First-principles data

Formula & Symmetry & Case & Functional & Remark & Result & observed \\
\hline
Y2CuAl & P4/mmm & - & r2SCAN & - & heat of formation -0.4 eV per atom & - \\
rock-salt ScS & Fm-3m & +2.4% uniaxial strain along [110] & PET-OMat-S (machine-learned potential) & - & average volume per atom 18 Å^3/atom & unstrained ScS (Fm-3m): volume 17.23 Å³/atom (diffraction) \\
Cu2CdSnTe4 & I-42m & uniaxially strained by -1.6% along [001] & MACE-MPA-0 (machine-learned potential) & - & total energy per atom referenced to zero strain 0.638 meV per atom; longitudinal stress in uniaxial tension (+) or compression (−) -0.400 GPa & - \\
Ti4N & Pm-3m & on the lattice of Zr4N & r2SCAN & doubtful: the cells may be in different spin or electronic states, so their differences needn't come from the stated change & near-Fermi-level density of states (DOS, window half-width ≈ 0.2 eV) 1.005 states/eV per atom; Drude plasma energy ħω_p averaged over directions 2.684 eV; ρ0λ averaged over transport directions 18.06 10⁻¹⁶ Ω m² & - \\
RbCsZnO2 & I4mm & - & BLYP & doubtful & reciprocal of the direction-averaged inverse hole effective mass 2.270 m_0 & - \\
HfFe5 & F-43m & +3.6% uniaxial strain along [110] & PET-OMat-S (machine-learned potential) & without LO-TO splitting & highest optical phonon frequency at Γ 381 cm-1 & - \\
ZrZn2Ga & P4/mmm & - & LDA & doubtful: it includes the strain energy of another functional's geometry & heat of formation -0.5 eV per atom & - \\
Ca6SeTeS4 & C2 & - & HSE06 & - & heat of formation -2.2 eV per atom & - \\
In2Al3N5 & R3m & +2% biaxial strain in the (0001) plane, other dimensions held & r2SCAN & - & average nearest-neighbour interatomic distance 1.948 angstrom; minimum distance from In to its nearest neighbors 2.110 angstrom; maximum first-shell In–neighbour separation r_max 2.198 angstrom & - \\
MgSe (magnesium selenide) & P42/mnm & under +3.38% shear between [001] and [110] & HSE06 & - & calculated direct gap Eg,dir 3.626 eV & unstrained MgSe (zinc blende, F-43m): band gap 4.05 eV (300 K) \\
Ca3SbIBr2 & P4/mmm & - & HSE06 & - & min. optical phonon freq. at Γ (imag. as negative) 20.30 cm-1 & - \\
Zr3S4Te2 & P-3m1 & under biaxial strain of -1% in the (0001) plane & r2SCAN+rVV10 & - & average volume per atom 25 Å^3/atom & - \\